DFT results

## cubic niobium-tin
PBE results
bulk modulus K: 164 GPa
observed: bulk modulus 154 GPa (300 K)

## rock salt strontium telluride
HSEsol results
mean atomic volume: 36.3 Å³/atom

## wurtzite beryllium oxide (space group No. 186)
r2SCAN results
highest Γ-point phonon frequency including LO-TO splitting: 1112 cm⁻¹
observed: zone-centre LO phonon 32.7 THz

## CdCl2-type cobalt chloride (space group No. 166)
rev-vdW-DF2 results
unit-cell edge length a: 3.490 angstrom
c: 17.138 angstrom
observed: a = 3.553, c = 17.41 Å (CdCl2 type, 298 K)